With DFT (PBE), we obtain for wurtzite GaAs (space group #186) (+0.75% [0001] uniaxial strain) (remark: without LO-TO splitting) an ω_max(Γ) of 245 cm⁻¹. In experiments on GaAs (P63mc), the highest zone-centre phonon is 267 cm⁻¹ (nanostructure, Raman scattering at room temperature). Calculations on In8CuAg3 (space group #21) (ε_biax = -4.5% in the (001) plane) with DFT (r2SCAN) yield a longest center-to-vertex distance in the In coordination polyhedron of 3.937 Å and an εzz (z normal to the (001) plane) of 3.453 %. With DFT (r2SCAN), we obtain for VFeP2S6 (space group C2) (at 3 GPa) a net spin moment of 0.10 Bohr magnetons per atom. Calculations on Si6Ge5Sn (space group #8) with GFN1-xTB (tight binding) yield an atomic volume of 23.6 Å³/atom. Calculations on WMo3S5Se3 (space group #156) (ε_biax = +1.6% in the (0001) plane) with PBE+D3(BJ) yield an εzz (z normal to the (0001) plane) of -0.565 %. With DFT (PBE), we obtain for CsH2AsO4 (space group P21/m) (+0.5% uniaxial strain along [100]) an atomic volume of 16.9 Å³/atom. In the lab, unstrained CsH2AsO4 (Fdd2) shows a volume of 15.72 Å³/atom (diffraction). With DFT (LDA), we obtain for MnIr (space group #123) (+1.5% [110] uniaxial strain) a N(E) within ~0.2 eV of EF of 1.181 states/eV per atom, an average Fermi velocity of 4.388 10⁵ m/s, a spin polarization around the Fermi energy of -0.08 %, an energy relative to the unstrained structure of 3.357 meV atom⁻¹ and a σ_uniaxial (tensile > 0) of 5.973 GPa. Calculations on V2YGdO8 (space group #119) with DFT (PBE) yield an atomic volume of 13.8 Å³/atom. Calculations on ordered In0.5Ga0.5N (space group #156) (ε_biax = +1% in the (0001) plane) with GFN1-xTB (tight binding) (remark: without LO-TO splitting) yield an ω_max(Γ) of 461 cm⁻¹. Calculations on MgZn5S6 (space group Cm) (at 4 GPa) with MACE-MPA-0 (machine-learned potential) yield an atomic volume of 19.7 Å³/atom. Calculations on calcite-type MnCO3 (ε_biax = -0.5% in the (10-10) plane) with DFT (PBE) yield a net spin moment of 0.00 Bohr magnetons per atom. Calculations on MoSeTe (space group P63mc) (at 8 GPa) with rev-vdW-DF2 yield an average electron effective mass of 0.41 m_0. With r²SCAN+SOC, we obtain for ordered In0.5Ga0.5P (space group #166) a N(E) within ~0.2 eV of EF of 0.501 states/eV per atom and an average Fermi velocity of 6.887 10⁵ m/s. Calculations on ordered Zr0.25Ti0.75O2 (space group #8) (under an applied pressure of 10 GPa) with rigid-ion Morse (force field) yield an atomic volume of 12.3 Å³/atom. With GW (G0W0 from PBE), we obtain for rutile SnO2 (space group #136) (+2% [001] uniaxial strain) a calculated bandgap energy of 2.24 eV. As measured, SnO2 (P42/mnm) has a band gap of 3.5 eV (n-type electrode). With MACE-MPA-0 (machine-learned potential), we obtain for ZrNiK2O4 (space group #216) a lowest q = 0 optical phonon frequency ν_opt (minus sign if imaginary) of -180.5 cm⁻¹.